Calculated properties

TaVO4 (Cmmm), chlorine dopant on an oxygen site (next to 1 Ta and 2 V), 12.5% Cl substitution; DFT-PBEsol (remark: doubtful: the cells may differ in a second way, such as a distortion that only some of them made, so their differences needn't come from the stated change); density of electronic states g(E) within roughly 0.4 eV on either side of the Fermi level 0.349 states/eV per atom; spin polarization near the Fermi level 26.19 %; cell spin magnetic moment 0.917 μB; maximum site-projected spin moment 0.306 μB
CdTeMoO6 (P-421m), sheet, 2 layers; DFT-r2SCAN; conduction band minimum below the vacuum level 4.99 eV
NaTaO3(100) (Cmcm), 7.2 Å thin film; DFT-PBEsol; calculated VBM–CBM gap 4.01 eV [experimental value: bulk NaTaO3 (perovskite, Pnma): band gap = 4.0 eV (powder, diffuse reflectance)]
Nb; DFT-PBE; atomic volume 18.1 Å3/atom [experimental value: volume = 18.56 Å³/atom (diffraction)]
Bi2InSbTe3Se3 (Cm), two-dimensional (2D) nanosheet, 1 monolayer; PBE+D3(BJ); ΔHf -0.20 eV/atom
CoNi2Cu2 (I4/mmm); EAM (force field); C44 99.15 GPa; isotropic Poisson ratio (VRH) 0.293; polycrystalline longitudinal elastic wave velocity vl 5.123 km s⁻¹; S-wave velocity of the polycrystalline material 2.770 km s⁻¹; Debye temperature from elastic constants 409.8 K
PaPt3 (P63/mmc), (0001) surface, 7.5 Å film; DFT-PBEsol; calculated VBM–CBM gap 0.00 eV
alpha-WSi2(001), 7.8 Å thin film; DFT (LDA) (remark: doubtful: it includes the strain energy of another functional's geometry); surface formation energy 2.78 J/m^2
Ga3Al3As5Sb (P3m1), neutral Ga vacancy (next to 3 As and 1 Sb), 48-atom cell; PW91; calculated E_LUMO − E_HOMO 0.000 eV
Al2GeSiO7(010) (Cm), 7.8 Å thin film; r²SCAN+D3(BJ)-ATM; conduction band minimum below the vacuum level 4.03 eV
anti-CdI2-type Ta2C, neutral tantalum-site vacancy, calculated in a cell of 27 atoms; optB88-vdW; density of electronic states g(E) within roughly 0.4 eV on either side of the Fermi level 0.387 states/eV per atom
zircon-type YVO4(110), 10.1 Å thin film; revPBE (remark: doubtful: it includes the strain energy of another functional's geometry); surface formation energy 0.51 J/m^2
Bi2Te3 (R-3m), sheet, 1 layer; DFT-r2SCAN; E_vac − E_VBM 5.58 eV [experimental value: Bi2Te3 (R-3m): ionisation energy = 5.3 eV (photoemission threshold)]
skippenite (Bi2Se2Te) (R-3m), sheet, 3 layers; r²SCAN+D4; conduction band minimum below the vacuum level 4.74 eV
Zr5C2N3 (R-3m), hafnium dopant on a zirconium site (next to 6 N), 20% Hf substitution; DFT-PBE; density of electronic states g(E) within roughly 0.4 eV on either side of the Fermi level 0.249 states/eV per atom
PbSnSSe (R3m), neutral tin-on-selenium antisite defect, calculated in a cell of 28 atoms; DFT-PBE (remark: doubtful); cell spin magnetic moment 0.148 μB; maximum site-projected spin moment 0.015 μB
Hf3CN2 (P21/m); DFT-PBEsol; density of electronic states g(E) within roughly 0.4 eV on either side of the Fermi level 0.254 states/eV per atom
In2GaAlP4 (R3m), tellurium dopant on a phosphorus site (next to 1 Ga and 3 In), 6.25% Te substitution; DFT-PBE; a-axis length 4.085 angstrom; cell length c 40.26 angstrom; doped-site bond distance d_avg, averaged over the 4 nearest neighbours 2.788 angstrom; relative variation of the volume per atom 2.805 %
MoVS2Te2 (P3m1), neutral vanadium-on-molybdenum antisite defect, 24-atom host supercell, chemical potentials taken from the elemental phases; DFT (LDA) (remark: doubtful: it includes the strain energy of another functional's geometry); formation energy -0.02 eV
hcp Zr(0001), 10.2 Å thin film; DFT-PBEsol; nearest-neighbor distance averaged over all atoms 3.026 angstrom; geometric slab thickness excluding atomic radii 7.465 angstrom; shortest nearest-neighbor distance 3.026 angstrom
normal spinel Zn2SnO4, nitrogen dopant on an oxygen site, 12.5% N substitution; BLYP+D3; cell spin magnetic moment 1 μB; maximum site-projected spin moment 0.582 μB
FeSi-type RuSi (P213), neutral Si vacancy, 32-atom cell, Si-rich; SevenNet-l3i5 (machine-learned potential); formation energy 2.35 eV
B27 TiSi, vanadium dopant on a titanium site, 6.25% V substitution; DFT-PBE; a-axis length 6.510 angstrom; b lattice parameter 3.642 angstrom; cell length c 4.999 angstrom; doped-site bond distance d_avg, averaged over the 7 nearest neighbours 2.593 angstrom; relative variation of the volume per atom -0.745 %
RuIrSi2(110) (P4/mmm), 19.0 Å thin film; DFT-PBEsol; surface formation energy 0.84 J/m^2